Computed values

GGA-PBEsol predicts that the potassium lanthanum tin oxide KLaSn2O6 [Imm2] has a lowest q = 0 optical phonon frequency ν_opt (minus sign if imaginary) of -98.37 cm^-1, an average electronic part of the relative permittivity of 4.720 and a directionally averaged long-wavelength refractive index of 2.172.
HSE06 hybrid DFT gives the Ti-Cu-Al compound TiCu2Al3 [P4/mmm] an atomic volume of 14.1 A^3/atom.
PET-MAD-S 1.6 (machine-learned potential) predicts that wurtzite GaN (uniaxial strain ε = -1.2% along [1-100]) has an atomic volume of 11.3 A^3/atom. Measurements on unstrained GaN (P63mc) find a volume of 11.52 Å³/atom (diffraction).
GGA-PBEsol predicts that the magnesium zinc sulfide MgZnS2 [P3m1] (at 2 GPa) has an atomic volume of 20.3 A^3/atom.
vdW-DF-cx+U predicts that InCuZnMgS4 [I-4] has a theoretical minimum direct band gap of 1.606 eV.
MS0 gives the hafnium tantalum carbide Hf2TaC3 [P-3m1] an E_f of -0.83 eV atom⁻¹.
HSEsol gives Cr3Sr2As2O2 [I-4m2] a theoretical electronic band gap of 0.00 eV.
r2SCAN meta-GGA predicts that Zn3CoN [P4/mmm] has a lattice parameter a of 4.144 Å, a unit-cell parameter c of 3.628 Å, a ρ of 7.173 g cm⁻³, an avg. NN distance rNN of 2.105 Å, a minimum first-shell coordination distance d_min of Co of 1.814 Å and a first-shell Co bond distance (max.) of 1.814 Å.
r²SCAN+D3(BJ) predicts that NbMo3Se8 [P-6m2] has an atomic volume of 20.8 A^3/atom.
r2SCAN meta-GGA predicts that NiCo2Si3P6 [C2] (at 8 GPa) has a lattice parameter a of 11.70 Å, a lattice constant b of 4.820 Å, a unit-cell parameter c of 7.218 Å, a ρ of 3.976 g cm⁻³, an avg. NN distance rNN of 2.141 Å and a minimum first-shell coordination distance d_min of P of 2.109 Å.
GGA-PBEsol predicts that Sr3CaO4 [Pm-3m] (-1% uniaxial strain along [001]) (remark: without LO-TO splitting) has a highest-frequency Γ mode without LO–TO splitting of 350 cm^-1.
TPSS predicts that alpha-Mg2C3 has an E_f of -0.01 eV atom⁻¹. Measurements on it find a formation enthalpy of 79.5 kJ/mol (298 K).
MACE-MPA-0 (machine-learned potential) gives Ba8P4SO [C2/m] a max. Γ phonon freq. (computed cell) of 296.9 cm^-1.
PET-OMat-S (machine-learned potential) predicts that YAcNa2TeS3 [Pm] has a bulk modulus B of 35 GPa.
N12 gives Sc2HgSe2Te2 [C2] (biaxially strained by -1.5% in the (001) plane) a theoretical minimum direct band gap of 1.217 eV.
evGW0@PBEsol gives Hg2Zn5S6Se [Imm2] a theoretical minimum direct band gap of 1.234 eV.
PET-OMat-S (machine-learned potential) predicts that Gd3C [Immm] has a bulk modulus B of 43 GPa.
r²SCAN-L predicts that Sc2NS [R-3m] has a density of states within about 0.2 eV of the Fermi energy of 0.363 states/eV per atom and an average Fermi velocity of 4.877 10⁵ m/s.
HSE06 hybrid DFT predicts that the Pd-Au-Ag-In compound PdAuAgIn [P4_2/mmc] has an E_f of -0.34 eV atom⁻¹.
GGA-PBEsol predicts that AgPbSeF [P4/nmm] (-0.5% biaxial strain in the (001) plane) has an εs of 62.2.
rVV10 gives the platinum nickel sulfide PtNiS4 [C2/m] an E_f of -0.41 eV atom⁻¹.
PET-OMAD-S (machine-learned potential) predicts that ScSbSe3 [P2_1/m] has a Hill-averaged shear modulus GH of 15.78 GPa, a Young's modulus (Voigt–Reuss–Hill average) of 39.25 GPa, a Poisson's ratio νH in the Hill approximation of 0.244, a longitudinal sound velocity vl (polycrystalline) of 3.047 km s⁻¹, a transverse elastic wave velocity in the polycrystal of 1.773 km s⁻¹ and a Debye temperature derived from elastic moduli of 195.9 K.
MS-PBEl gives RhTaO4 [Cmmm] an atomic volume of 11.4 A^3/atom.
r²SCAN+D3(BJ) predicts that the silver zinc gallium selenide AgZnGaSe3 [Cm] has an atomic volume of 23.8 A^3/atom.